* Heusler FeCo<sub>2</sub>Ga: GGA-PBEsol average DOS within approximately ±0.4 eV of the Fermi level 0.510 states/eV per atom, spin polarization around the Fermi energy -14.19 %, max. atomic spin moment m<sub>s</sub> 2.720 μ_B
* Cs2HfF4Br2 (C2/m): HSE (remark: doubtful: it relaxed to a cell whose proportions differ from the given one's by over 8%) E<sub>f</sub> -3.04 eV per atom
* Mg2Pt2AlGa (P-6m2), 1 + 1 superlattice: PET-OMat-S (machine-learned potential) E<sub>f</sub> -0.74 eV per atom
* A15 Mo<sub>3</sub>Ga: LDA (remark: doubtful: it includes the strain energy of another functional's geometry) E<sub>f</sub> -0.19 eV per atom; vs experiment: formation enthalpy -66.4 kJ/mol (powder, high-temperature direct synthesis calorimetry)
* tetragonal Fe<sub>3</sub>Co<sub>2</sub>Ir<sub>2</sub>Cu (P4/mmm), SL with (m, n) = (2, 2): MACE-MPA-0 (machine-learned potential) E<sub>f</sub> 0.05 eV per atom
* orthorhombic SrCuSi<sub>2</sub> (Cmcm): r2SCAN+D4 theoretical energy gap 0.00 eV
* trigonal NaLiB<sub>2</sub>C<sub>2</sub> (P-3m1), SL with (m, n) = (1, 1): r²SCAN E<sub>f</sub> -0.33 eV per atom
* hexagonal Ba<sub>2</sub>Co<sub>3</sub>Rh<sub>3</sub>Pb<sub>4</sub> (P6/mmm), SL with (m, n) = (1, 1): r²SCAN (remark: doubtful: it includes the strain energy of another functional's geometry) E<sub>f</sub> 0.04 eV per atom